DFT results

DFT-LDA gives Fe<sub>2</sub>SSe in P4/nmm, no. 129 ((001)-plane biaxial strain: +3%) (remark: doubtful) a mean density of states in a window of roughly ±0.2 eV centred on E<sub>F</sub> of 0.632 states/eV per atom.

MACE-MPA-0 (machine-learned potential) predicts that CaBaSn$_2$O$_6$ in Amm2 (at a pressure of 8 GPa) has a volume per atom of 13 Å^3/atom.

GGA-PBE gives rubidium-intercalated graphite (C<sub>8</sub>Rb) a volume per atom of 13 Å^3/atom.

GGA-PBEsol predicts that YInN2 in P3m1 has an elastic stiffness c33 of 103.8 GPa, an elastic stiffness c44 of 43.36 GPa, a Poisson's ratio (Voigt–Reuss–Hill average) of 0.360, a longitudinal sound velocity v<sub>l</sub> (polycrystalline) of 5.246 km/s, a polycrystalline transverse sound velocity of 2.452 km/s and a Θ<sub>D</sub> (elastic) of 321.0 K.

GGA-PBEsol predicts that Hf<sub>2</sub>N<sub>7</sub>Zr<sub>5</sub> in C2/m, no. 12 ((010)-plane biaxial strain: -2.4%) has a maximum first-shell bond length around nitrogen of 2.289 Å and a lattice strain perpendicular to the (010) planes of 1.789 %.

PBE0 gives Ge<sub>3</sub>O<sub>16</sub>Sn<sub>9</sub> in C222, no. 21 a calculated band gap of 2.9 eV.

r²SCAN predicts that alpha-GaLiO<sub>2</sub> ([0001] axis strained uniaxially by -1.5%) has a calculated minimum direct band gap of 4.931 eV. In experiments on unstrained GaLiO2 (orthorhombic, Pna21), the band gap is 5.6 eV.

GGA-PBEsol gives α-BLiO<sub>2</sub> ([001] axis strained uniaxially by -1.5%) a volume per atom of 9 Å^3/atom. As measured, unstrained BLiO2 (P21/c) has a volume of 9.26 Å³/atom (diffraction).

EAM (force field) gives CoNiPt in I4mm, no. 107 a frequency of the lowest Γ-point optical mode (negative values denote imaginary frequencies) of 127.1 cm^-1.

RPBE predicts that cubic SrTiO3 in Pm-3m has a volume per atom of 13 Å^3/atom. Experimentally, SrTiO3 (Pm-3m) has a volume of 11.91 Å³/atom (diffraction).

HSE06@PBE gives CdSnO3 in R32 a calculated band gap of 2.0 eV. Experimentally, CdSnO3 (Pnma) has an optical gap of 3.0 eV (at an unstated temperature).

r²SCAN predicts that Ir<sub>2</sub>LiSn in Fm-3m, no. 225 has a volume per atom of 15 Å^3/atom.

GGA-PBE gives NiPtTe<sub>2</sub> in P-3m1, no. 164 an E<sub>f</sub> of -0.2 eV/atom.

r²SCAN gives NaAu3S2 in C2/m an E<sub>f</sub> of -0.3 eV/atom.

WC gives Ca<sub>7</sub>La in P-6m2, no. 187 ((0001)-plane biaxial strain: -3%) a volume per atom of 37 Å^3/atom.

GGA-PBEsol gives Ge2SnSiO8 in Immm (-2.4% biaxial strain in the (010) plane, other dimensions held) a m<sub>e</sub>* of 0.30 m0.

PET-MAD-S 1.6 (machine-learned potential) predicts that Cd2HgSeTe2 in P3m1 (+1.5% biaxial strain in the (0001) plane) has an E<sub>strain</sub> of 3.002 meV per atom and a mean in-plane stress (negative in compression) of 0.968 GPa.

RPBE gives GeMgO<sub>6</sub>SiZn in R3, no. 146 ([0001] axis strained uniaxially by -0.5%) (remark: doubtful) a harmonic mean of the directional hole effective masses of 2.774 m0.

r²SCAN+D3(BJ) predicts that orthorhombic Sb<sub>2</sub>Se<sub>3</sub> ((100)-plane biaxial strain: +2%) has a maximum first-shell bond length around selenium of 2.821 Å and a lattice strain perpendicular to the (100) planes of -1.779 %.

r²SCAN predicts that Ir<sub>2</sub>PdPtSi<sub>4</sub> in Pm, no. 6 ((001)-plane biaxial strain: +0.8%) has an a-axis lattice constant of 5.510 Å, a unit cell dimension b of 3.554 Å, a unit-cell edge length c of 6.027 Å, a mass density of 11.23 g/cm^3, a mean NN distance of 2.411 Å and a shortest Pt–neighbor distance in the first coordination shell of 2.442 Å.

DFT-LDA gives inverse perovskite AlNTi<sub>3</sub> ([110] axis strained uniaxially by +3%) a frequency of the lowest Γ-point optical mode (negative values denote imaginary frequencies) of 174.8 cm^-1.

PBE+D3(BJ) predicts that CuGaBr4 in P2/m has a frequency of the lowest Γ-point optical mode (negative values denote imaginary frequencies) of -131.9 cm^-1.

r²SCAN gives a sheet of NbSnS4 a WF of 5.7 eV.

GFN1-xTB (tight binding) predicts that LiSe<sub>8</sub>W<sub>6</sub> in R-3, no. 148 (remark: without LO-TO splitting) has a highest phonon wavenumber at q = 0 (without LO–TO splitting) of 471 cm^-1.